{"compound": "zinc blende ZnS", "space_group": "F-43m", "system": "at 10 GPa", "method": "DFT (LDA)", "G_H [GPa]": 34.09, "VRH Young's modulus [GPa]": 94.05, "elastic tensor component C11 [GPa]": 155.6, "elastic tensor component C12 [GPa]": 117.0, "elastic tensor component C44 [GPa]": 49.86, "experiment": "ZnS (cubic, F-43m) at ambient pressure: C11 = 104 GPa (single crystal), C44 = 44.6 GPa; ZnS (sphalerite, F-43m) at ambient pressure: shear modulus = 32.3 GPa; ZnS (zincblende, F-43m) at ambient pressure: Young's modulus = 75 GPa; ZnS (β, F-43m) at ambient pressure: C12 = 65.34 GPa (single crystal)"}
{"compound": "Be₂SeS", "space_group": "P-4m2", "method": "DFT-PBEsol", "G_H [GPa]": 59.38, "VRH Young's modulus [GPa]": 145.2, "ω_max(Γ) of the simulation cell [cm^-1]": 643.0, "enthalpy of mixing ΔH_mix from the F-43m end members BeSe and BeS [meV/atom]": 14.93, "Poisson's ratio ν_H in the Hill approximation": 0.223, "polycrystalline longitudinal sound velocity [km/s]": 6.944}
{"compound": "NbRu2Al", "space_group": "Fm-3m", "system": "at 6 GPa", "method": "PET-OMAD-S (machine-learned potential)", "G_H [GPa]": 134.6, "VRH Young's modulus [GPa]": 343.6, "elastic tensor component C11 [GPa]": 437.2, "elastic tensor component C12 [GPa]": 165.5, "elastic tensor component C44 [GPa]": 133.8, "Poisson's ratio ν_H in the Hill approximation": 0.276}
{"compound": "ZnTe", "space_group": "F-43m", "method": "DFT-PBEsol", "G_H [GPa]": 24.17, "VRH Young's modulus [GPa]": 62.78, "elastic tensor component C11 [GPa]": 72.90, "elastic tensor component C12 [GPa]": 41.44, "elastic tensor component C44 [GPa]": 32.24, "ω_max(Γ) of the simulation cell [cm^-1]": 185.4, "experiment": "shear modulus = 23.5 GPa, Young's modulus = 60 GPa (polycrystal, 298 K), C11 = 71.3 GPa (300 K), C12 = 40.7 GPa (300 K), C44 = 31.2 GPa (cubic)"}
{"compound": "GaAl2PSb2", "space_group": "Cm", "method": "PET-OMAD-S (machine-learned potential)", "G_H [GPa]": 31.33, "VRH Young's modulus [GPa]": 79.78, "Poisson's ratio ν_H in the Hill approximation": 0.273, "hardness (Vickers, empirical estimate) [GPa]": 4.731, "polycrystalline longitudinal sound velocity [km/s]": 4.834, "transverse sound velocity v_t of the polycrystalline aggregate [km/s]": 2.700}
{"compound": "rock salt SnTe", "system": "at 3 GPa", "method": "DFT-PBEsol", "G_H [GPa]": 33.81, "VRH Young's modulus [GPa]": 85.58, "elastic tensor component C11 [GPa]": 172.6, "elastic tensor component C12 [GPa]": 4.95, "elastic tensor component C44 [GPa]": 16.44, "Poisson's ratio ν_H in the Hill approximation": 0.266, "experiment": "SnTe (Fm-3m) at ambient pressure: shear modulus = 20.8 GPa (isotropic average of measured elastic constants), Young's modulus = 51.2 GPa (ultrasonic pulse echo), C11 = 112.5 GPa (298 K), C12 = 7.5 GPa (298 K), C44 = 11.72 GPa (298 K), Poisson's ratio = 0.267 (isotropic average of measured elastic constants)"}
{"compound": "D022 NbAl3", "space_group": "I4/mmm", "method": "PET-OMAD-S (machine-learned potential)", "G_H [GPa]": 85.34, "VRH Young's modulus [GPa]": 205.1, "elastic tensor component C11 [GPa]": 211.2, "elastic tensor component C12 [GPa]": 104.9, "elastic tensor component C13 [GPa]": 35.80, "elastic tensor component C33 [GPa]": 256.2}
{"compound": "K2PtBr4", "space_group": "P4/mmm", "method": "DFT-PBEsol", "G_H [GPa]": 6.91, "VRH Young's modulus [GPa]": 17.46, "elastic tensor component C11 [GPa]": 27.85, "elastic tensor component C12 [GPa]": 5.11, "elastic tensor component C13 [GPa]": 6.49}